Compound; Space group; Theory; Spin magnetisation [T]; expt.
LaCo13; Fm-3c; r²SCAN+SOC; 1.48; saturation moment per atom = 1.47 μB (NaZn13 type)
Y2MgCo; P4/mmm, No. 123; r²SCAN+SOC; 0.13; -
Ti4Mn3Al; P4/mmm, No. 123; r²SCAN+SOC; 0.17; -
L12 Ni3Ga; -; r²SCAN+SOC; 0.26; "Ni3Ga (Pm-3m): saturation moment per atom = 0.029 μB (doped with 0.1 at.% Fe; printed per Fe atom, magnetization)"
Co3TeO8; R-3m, No. 166; r²SCAN+SOC; 0.09; -
MnNiCuAl; F-43m, No. 216; r²SCAN+SOC; 0.98; -
TiMnFeSn; F-43m, No. 216; r²SCAN+SOC; 0.91; -
NbV4Sn; F-43m; r²SCAN+SOC; 0.12; -
YFe5Al7; Imm2, No. 44; r²SCAN+SOC; 0.65; YFe5Al7 (I4/mmm): saturation moment per atom = 0.446 μB (iron magnetization per formula unit)
Cu3Mn3S8; R-3m, No. 166; r²SCAN+SOC; 0.40; -
Ti2Mn3Si; P63/mmc, No. 194; r²SCAN+SOC; 0.17; -
NH4GdP4O12; C2/c, No. 15; r²SCAN+SOC; 0.34; -
TiTaFe4; F-43m; r²SCAN+SOC; 1.05; -
Cr4SnSe8; F-43m, No. 216; r²SCAN+SOC; 0.45; -
quaternary Heusler MnCoNiSn; F-43m, No. 216; r²SCAN+SOC; 1.26; saturation moment per atom = 1.2 μB (5 K, magnetisation isotherm to 50 kOe)
FeNi; P63/mmc, No. 194; r²SCAN+SOC; 1.82; FeNi (fcc, Fm-3m): saturation magnetisation = 1.6 T